Simulation summary

Within optB88-vdW, Sb incorporated on the Pt sublattice in TiPtSe3Te in P3m1, trigonal (on 1 of 4 sublattice sites) is found to have a density of states within about 0.4 eV of the Fermi level of 0.533 states/eV per atom.

Within DFT-HSE06, a neutral Se vacancy (site 3 of 3) in CoCr2SSe3 in P1 (28-atom cell) is found to have a density of states within about 0.4 eV of the Fermi level of 0.081 states/eV per atom, a spin polarisation near the Fermi level of -2.91 %, a net spin moment of the cell of 1.999 μB and a largest spin moment on one atom of 3.201 μB.

Within DFT-r2SCAN, ordered RhAl1.5In1.5 in Pmc2_1, orthorhombic is found to have a density of states within about 0.4 eV of the Fermi level of 0.331 states/eV per atom.

Sc incorporated on the Ba sublattice in BaTaSe3 in P6_3/mmc, hexagonal (on 1 of 6 sublattice sites) was studied in DFT-PBEsol, where its density of states within about 0.4 eV of the Fermi level equals 0.472 states/eV per atom.

Y incorporated on the W sublattice in D019 WIr3 in P6_3/mmc, hexagonal (with 16.7% yttrium) was studied in DFT-r2SCAN, where its density of states within about 0.4 eV of the Fermi level equals 0.455 states/eV per atom.

Within MS0, Hg incorporated on the Au sublattice in ordered Mg1.5Zn0.5Au in P4/mmm, tetragonal (on 1 of 16 sublattice sites) is found to have a density of states within about 0.4 eV of the Fermi level of 0.289 states/eV per atom.

Within DFT-r2SCAN, Ge incorporated on the As sublattice (9-fold site) in SrRh6As4 in P-6m2, hexagonal (on 1 of 12 sublattice sites) is found to have a density of states within about 0.4 eV of the Fermi level of 0.453 states/eV per atom.

Within HISS, ordered ScAs0.5Sb0.5 in P4/mmm, tetragonal is found to have a density of states within about 0.4 eV of the Fermi level of 0.085 states/eV per atom.

Within DFT-PBEsol, Zr2CoS4 in Cm, monoclinic is found to have a density of states within about 0.4 eV of the Fermi level of 0.454 states/eV per atom, a spin polarisation near the Fermi level of -27.61 % and a largest spin moment on one atom of 0.563 μB.

ordered Ge0.5Si2Sn0.5C2 in Cm, monoclinic was studied in DFT (LDA), where its density of states within about 0.4 eV of the Fermi level equals 0.109 states/eV per atom.

La9Co2NiBi3 in P-3m1 was studied in DFT-r2SCAN, where its density of states within about 0.4 eV of the Fermi level equals 0.926 states/eV per atom and its energy of mixing from La3CoBi and La3NiBi in the Pm-3m structure equals 0.336 meV/atom.

La2Ir3PdAl4 in P-4m2, tetragonal was studied in r²SCAN+SOC, where its density of states within about 0.4 eV of the Fermi level equals 0.595 states/eV per atom.

Bi incorporated on the Nb sublattice (site 2 of 2) in Hf3Zr2Nb2N7 in R3m, rhombohedral (with 25% bismuth) was studied in SG4, where its density of states within about 0.4 eV of the Fermi level equals 0.331 states/eV per atom.

Within optB88-vdW, Ta5Si3N in P6_3/mcm, hexagonal is found to have a density of states within about 0.4 eV of the Fermi level of 0.372 states/eV per atom.

gupeiite (Fe3Si) was studied in r²SCAN+rVV10, where its density of states within about 0.4 eV of the Fermi level equals 0.734 states/eV per atom, its spin polarisation near the Fermi level equals -42.07 % and its largest spin moment on one atom equals 2.647 μB. In the lab, it shows an ordered moment of 2.4 μB (for Fe).

W3Si5C8 in Cm, monoclinic was studied in DFT-HSE06, where its density of states within about 0.4 eV of the Fermi level equals 0.146 states/eV per atom.

Within HISS, Ca5In2 in C2/c is found to have a density of states within about 0.4 eV of the Fermi level of 0.427 states/eV per atom.

Within r²SCAN+rVV10, HfMo2Ti2S5Se5 in Cm, monoclinic is found to have a density of states within about 0.4 eV of the Fermi level of 0.379 states/eV per atom, a spin polarisation near the Fermi level of 33.54 % and a largest spin moment on one atom of 1.190 μB.

Within r²SCAN+rVV10, a neutral Cr vacancy in FrCrN2 in Fd-3m, cubic (32 atoms per supercell) is found to have a density of states within about 0.4 eV of the Fermi level of 0.185 states/eV per atom.

I substituting for Te in NiIn2Te4 in I-4 (1 in 20) was studied in DFT-PBEsol, where its density of states within about 0.4 eV of the Fermi level equals 0.670 states/eV per atom, its net spin moment of the cell equals 0.001 μB, its largest spin moment on one atom equals 0.000 μB and its spin polarisation near the Fermi level equals -1.12 %.

Within DFT-HSE06, ZrTiFe2 in P4/mmm (remark: doubtful) is found to have a density of states within about 0.4 eV of the Fermi level of 0.173 states/eV per atom.

Within DFT-PBEsol, Cl incorporated on the P sublattice (6-fold site) in TiCo6P4 in P-6m2, hexagonal (on 1 of 12 sublattice sites) is found to have a density of states within about 0.4 eV of the Fermi level of 0.852 states/eV per atom.

Neutral antisite In on the Te sublattice in Y10In3Te3 in P-62m, hexagonal (32 atoms per supercell) was studied in DFT-r2SCAN, where its density of states within about 0.4 eV of the Fermi level equals 0.719 states/eV per atom.

Within BEEF-vdW, a neutral W vacancy in NbWCr2 in P4/mmm, tetragonal (32 atoms per supercell) is found to have a density of states within about 0.4 eV of the Fermi level of 0.945 states/eV per atom.